Simulation summary

TlAlO$_{2}$ (Ima2, no. 46) / HSE06 / calculated E$_{gap}$: 3.67 eV
defect chalcopyrite ZnAl$_{2}$Se$_{4}$ / r²SCAN / calculated E$_{gap}$: 2.87 eV; vs observed: band gap 3.52 eV (at 13 K, by optical spectroscopy, on a single crystal)
Nb4WTe2S2 (C2/m) / r²SCAN+rVV10 / calculated E$_{gap}$: 0.00 eV
D022 VNi3 (I4/mmm) / r²SCAN / calculated E$_{gap}$: 0.00 eV
K$_{3}$VO$_{4}$·3H$_{2}$O (R3, no. 146) / HSE06 / calculated E$_{gap}$: 5.45 eV
CsAuGa$_{2}$Al$_{4}$ (P4/mmm, no. 123) / r²SCAN+rVV10 / calculated E$_{gap}$: 0.00 eV
TlY2F7 (Cmmm) / HSE06 / calculated E$_{gap}$: 6.62 eV
LuTeBr (Pmmn, no. 59) / an optimally tuned hybrid with spin-orbit coupling / calculated E$_{gap}$: 2.37 eV
LaInI (R-3m) / r²SCAN / calculated E$_{gap}$: 0.12 eV
ThZnPN (R-3m) / HSE06 / calculated E$_{gap}$: 1.84 eV
ZnGaON (P3m1) / HSE06 / calculated E$_{gap}$: 2.64 eV
CaIn2O4 (Fd-3m) / DD-r²SCANH with spin-orbit coupling / calculated E$_{gap}$: 4.75 eV; vs observed: CaIn2O4 (orthorhombic, Pnma): band gap 3.88 eV (powder, diffuse reflectance)
baddeleyite-type TaON / HSE06 / calculated E$_{gap}$: 3.13 eV; vs observed: band gap 2.4 eV (powder, diffuse reflectance)
LaNi$_{3}$Zn$_{2}$ (P6/mmm, no. 191) / PBEsol / calculated E$_{gap}$: 0.00 eV
Ra$_{2}$ScGaO$_{5}$ (Cmcm, no. 63) / r²SCAN / calculated E$_{gap}$: 3.63 eV
YZr$_{4}$AlC$_{4}$ (R3m, no. 160) / r²SCAN / calculated E$_{gap}$: 0.00 eV
Nd$_{3}$BiO$_{4}$Cl$_{4}$ (Pmm2, no. 25) / r²SCAN (remark: 4f levels left out) / calculated E$_{gap}$: 4.24 eV
BaCu$_{4}$Se$_{3}$ (Cmcm, no. 63) / r²SCAN / calculated E$_{gap}$: 0.09 eV
Ba$_{2}$CeO$_{4}$ (Pbam, no. 55) / PBEsol / calculated E$_{gap}$: 2.33 eV
CaAlSiN$_{3}$ (Cc, no. 9) / HSE06 / calculated E$_{gap}$: 4.73 eV; vs observed: CaAlSiN3 (orthorhombic, Cmc21): band gap 4.91 eV
NdNiSb$_{2}$ (P4/nmm, no. 129) / r²SCAN (remark: 4f levels left out) / calculated E$_{gap}$: 0.00 eV
TlBi(PO4)2 (C2/m) / HSE06 / calculated E$_{gap}$: 3.77 eV
La$_{2}$O$_{2}$Te (P$\bar{3}$m1, no. 164) / HSE06 / calculated E$_{gap}$: 2.05 eV
MgBeNH (P3m1) / r²SCAN / calculated E$_{gap}$: 3.27 eV
TaS2I2 (C2/m) / HSE06+D3 / calculated E$_{gap}$: 2.16 eV
MgTiO$_{2}$ (P6$_{3}$/mmc, no. 194) / HSE06 / calculated E$_{gap}$: 1.72 eV
wurtzite BP (P63mc) / r²SCAN / calculated E$_{gap}$: 1.20 eV; vs observed: BP (sphalerite): band gap 2.1 eV (298 K, approximate)
Hf2Br6Cl (P-1) / HSE06 / calculated E$_{gap}$: 1.24 eV
BaMg2Pt (Cmcm) / r²SCAN+rVV10 / calculated E$_{gap}$: 0.00 eV
ZnInGaS$_{4}$ (I$\bar{4}$, no. 82) / r²SCAN+rVV10 / calculated E$_{gap}$: 2.39 eV
PbIBr (Pnma, no. 62) / HSE06 / calculated E$_{gap}$: 3.26 eV
β-BiTaO$_{4}$ / DD-r²SCANH with spin-orbit coupling / calculated E$_{gap}$: 4.30 eV; vs observed: band gap 2.77 eV (powder, UV-visible diffuse reflectance)